Calculated properties

We ran rev-vdW-DF2 on a sheet of α-SnSe in Pnma (4 layers) and found that its ionization potential (IP) is 4.5 eV. Measurements on SnSe (orthorhombic (GeS-type, Pnma)) find an ionisation energy of 4.92 eV ((100) face, XPS secondary cut-off).

We ran PBEsol+D3 on a two-dimensional crystal of tetradymite-type Sb<sub>2</sub>SeTe<sub>2</sub> (1L) and found that its calculated E<sub>g</sub>^dir is 0.930 eV. Experimentally, bulk Sb2SeTe2 (R-3m) has a band gap of 0.34 eV (296 K, optical transmission).

We ran HSEsol on the (311) surface of antifluorite Mg2Ge in Fm-3m (17.3 Å film) and found that its ionization potential (IP) is 4.0 eV.

When the (110) surface of SiCO4 in C2221 (9.0 Å film) is calculated with PBE+D3 (remark: doubtful: it includes the strain energy of another functional's geometry), the specific surface energy is 0.0 J/m^2.

We ran PBE on h-tungstia in P6/mmm, No. 191 and found that its V/N is 15 A^3/atom. In experiments on WO3 (P6/mmm), the volume is 14.99 Å³/atom (diffraction).

When a germanium-for-gallium substitution (next to 1 In and 3 Se) in In<sub>2</sub>Ga<sub>2</sub>SSe<sub>3</sub> in P3m1, No. 156 ((0001) biaxial strain ε<sub>∥</sub> = +1% (ordered-cell indexing), 1 of 8 sublattice sites) is calculated with LDA (remark: doubtful: the moment doesn't fit the electron count, so bands are partly filled on this k-mesh), the calculated energy gap between occupied and unoccupied states is 0.000 eV.

We ran PBEsol on a neutral missing nitrogen atom (site 1 of 4) in α-trisilicon tetranitride (calculated in a cell of 28 atoms) and found that its total magnetic moment per cell is 0.999 μ_B and its largest atomic spin magnetic moment is 0.199 μ_B.

We ran SCAN on a sheet of InTe in R3m (2 layers) (remark: doubtful) and found that its electron affinity χ is 4.1 eV.

We ran PBE+D3 on a two-dimensional crystal of Sb<sub>2</sub>Te<sub>3</sub> (diantimony tritelluride) and found that its calculated E<sub>gap</sub> is 0.8 eV.

We ran MACE-MPA-0 (machine-learned potential) on MnFePdPt<sub>5</sub> in Amm2, No. 38 and found that its bulk modulus B<sub>0</sub> is 225 GPa.

When a tantalum-for-osmium substitution in Li<sub>2</sub>PtOsO<sub>6</sub> in R-3, No. 148 (1 in every 4 substituted) is calculated with LAK, the density of states within about 0.4 eV of the Fermi energy is 0.341 states/eV per atom.

When a neutral missing oxygen atom (next to 1 Ti and 1 Zr) in Ba<sub>3</sub>ZrTi<sub>2</sub>O<sub>9</sub> in Cmm2, No. 35 (calculated in a cell of 30 atoms) is calculated with PBEsol, the mean radial shift ⟨Δr⟩ of the defect's first neighbours (negative if inward) is 0.120 Å and the max. displacement of host atoms is 0.137 Å.